At the hybrid DFT (HSE06) level, FrCsAu6Se4 (space group C2/m) (+2.4% biaxial strain in the (010) plane, other dimensions held) shows a mean distance to the closest neighbouring atom of 2.700 Å, a minimum distance from Se to its nearest neighbors of 2.438 Å and a longest Se–X distance (X = first-shell neighbor) of 2.444 Å.
According to DFT (r2SCAN), tetragonal Sn₂Ru (space group I4/mcm) has an a of 6.388 Å, a length of lattice vector c of 5.771 Å, a density ρ of 9.548 g/cm3, a mean distance to the closest neighbouring atom of 2.792 Å, a minimum distance from Ru to its nearest neighbors of 2.792 Å and a longest Ru–X distance (X = first-shell neighbor) of 2.885 Å. Experimentally, it has a = 6.389, c = 5.693 Å (diffraction).
At the DFT (r2SCAN) level, orthorhombic AlGa₄As₃Sb₂ (space group Imm2) shows a conduction-band effective mass of 0.05 m_0.
According to DFT (PBEsol), monoclinic NiCoIr₅Fe₃ (space group Pm) has a density ρ of 16.71 g/cm3, a mean distance to the closest neighbouring atom of 2.558 Å, an a of 5.897 Å, a cell length b of 3.554 Å, a length of lattice vector c of 5.908 Å and a conventional unit cell angle β of 90.11 deg.